When ordered Sn0.2Si0.8 (R3m, No. 160) ((0001) in-plane biaxial strain of +1.5%) is calculated with PBEsol (remark: doubtful: the gap is so narrow that the bands may be crossed or inverted), the calculated Eg is 0.09 eV. We ran TPSS on Zr2Cd (I4/mmm, No. 139) and found that its calculated Eg is 0.00 eV. We ran HSE06@PBE on ordered In0.5Ga0.5N (P-4m2, No. 115) and found that its calculated Eg is 1.35 eV. When In0.5Ga0.5N (alloy, wurtzite, P63mc) is measured, the band gap is 1.75 eV (film, 295 K, optical absorption). When CuAu-type In0.5Ga0.5As is calculated with HSEsol, the calculated Eg is 0.29 eV. Experimentally, In0.5Ga0.5As (alloy) has a band gap of 0.8 eV (polycrystal, 100 K, direct, n = 5e16 to 2.5e18 cm-3, photoconductivity). When ordered ZrS1.5Se0.5 (P3m1, No. 156) is calculated with HSE06@PBE, the calculated Eg is 1.36 eV. We ran LDA on Ba2Pt5Pd5 (Cmmm, No. 65) ((001) in-plane biaxial strain of -1.5%) and found that its calculated Eg is 0.00 eV. We ran rev-vdW-DF2 on Co2PCl (R3m) (at 1 GPa) and found that its calculated Eg is 0.00 eV. We ran r2SCAN on Nb2Te3Se (P3m1) and found that its calculated Eg is 0.00 eV. When hcp Cd (P63/mmc) is calculated with rSCAN, the calculated Eg is 0.00 eV. In experiments on it, the band gap is 0 eV (a metal, no gap). When Sr2TiRuO6 (P4/mmm) (+3% uniaxial strain along [100]) is calculated with PBE, the calculated Eg is 0.00 eV. We ran PW91 on Zn4PtSeTe4 (P4mm) and found that its calculated Eg is 0.00 eV. We ran PBEsol on ZnTe (R3m) and found that its calculated Eg is 1.26 eV. In the lab, ZnTe (F-43m) shows a band gap of 2.39 eV (2 K). When potassium hexabromoselenate(IV) (Fm-3m, No. 225) (+2.25% (001) biaxial strain, out-of-plane dimension fixed) is calculated with HSE06@PBE, the calculated Eg is 2.51 eV. We ran PBEsol on Pt3Pd5Si8 (Pm, No. 6) (+2.4% shear, axes [001] and [010]) and found that its calculated Eg is 0.00 eV. When ordered CuGa0.5Al0.5S2 (I-4, No. 82) ((001) in-plane biaxial strain of +1.5%) is calculated with PBE (remark: doubtful), the calculated Eg is 0.98 eV. We ran LDA on B2 CoAl (Pm-3m) (on the lattice of CoFe) and found that its calculated Eg is 0.00 eV. Experimentally, unstrained CoAl (Pm-3m) has a band gap of 0 eV (metallic, no gap). We ran PBEsol on Li2SnCl6 (Fm-3m) and found that its calculated Eg is 2.16 eV. We ran PBEsol on ordered KTa0.5Nb0.5O3 (Pm, No. 6) ((001) in-plane biaxial strain of -2.25%) and found that its calculated Eg is 1.71 eV. In the lab, unstrained KTa0.5Nb0.5O3 (alloy) shows a band gap of 3.6 eV. We ran HSE06 on Li8SiGeO8 (Amm2) (-0.5% uniaxial strain along [010]) and found that its calculated Eg is 6.35 eV. When a 2D sheet of GeBiSbTe4 is calculated with LDA, the calculated Eg is 0.39 eV. We ran HSE06 on a 2D sheet of ZrSeTe (fixed TiSeTe cell) and found that its calculated Eg is 0.00 eV. We ran LDA on TiSnS4 (P3m1) (+2% biaxial strain in the (0001) plane) and found that its calculated Eg is 0.26 eV. We ran LDA on ordered Sn0.5Ge0.25Si0.25 (Pm, No. 6) (uniaxial strain ∥ [001]: -1%) and found that its calculated Eg is 0.00 eV. We ran AM05 on SrMg2N2 (P4mm) and found that its calculated Eg is 1.17 eV.